Simulation summary

With PET-OMAD-S (machine-learned potential), we obtain for wurtzite CdS (P63mc) (-0.5% uniaxial strain along [1-100]) a volume of 24.7 Å3/atom. In experiments on unstrained CdS (P63mc), the volume is 25.12 Å³/atom (diffraction). With GGA-PBEsol, we obtain for Na3CrCl6 (P-31c, No. 163) a volume of 23.9 Å3/atom.